Simulation summary

In the lab, unstrained SiP (Cmc21) shows a band gap of 1.71 eV. OFR2 gives SiP [R3m] (+3% uniaxial strain along [1-100]) (remark: doubtful: so small a gap may close between the k-points) a computed band gap of 0.02 eV. HSE03 predicts that CuAg2C3N3S3 [Cm] has a computed band gap of 3.04 eV. Experiment gives YCuOSe (P4/nmm) at ambient pressure an optical gap of 2.58 eV (polycrystal, bulk). DD-PBE0 predicts that YCuOSe [P4/nmm] (at 2.5 GPa) has a computed band gap of 2.44 eV. HISS predicts that In3AlAsSb3 [R3m] has a computed band gap of 0.51 eV. r2SCAN50+SOC predicts that La2Pd2O5 [P42/m] has a computed band gap of 6.59 eV. r2SCAN predicts that Ti3Te [Pm-3n] has a computed band gap of 0.00 eV. r2SCAN gives the niobium germanide NbGe [P213] a computed band gap of 0.00 eV. HSE06 gives the scandium gallium aluminum nitride ScGaAl2N4 [P3m1] (+1% uniaxial strain along [0001], other dimensions held) a computed band gap of 4.05 eV. WC gives MgCN2 [P63/mmc] a computed band gap of 3.71 eV. HSE06 predicts that GaAl2BN4 [I-42m] (-1% biaxial strain in the (001) plane) has a computed band gap of 4.44 eV. HSE06 gives Mg5Au [P4/mmm] (on the lattice of Mg5Ni) a computed band gap of 0.00 eV. Experiment gives unstrained ZrO2 (monoclinic, P21/c) a band gap of 5.83 eV (direct). GW (G0W0@HSE06) gives m-ZrO2 (-2.4% uniaxial strain along [010]) a computed band gap of 5.88 eV.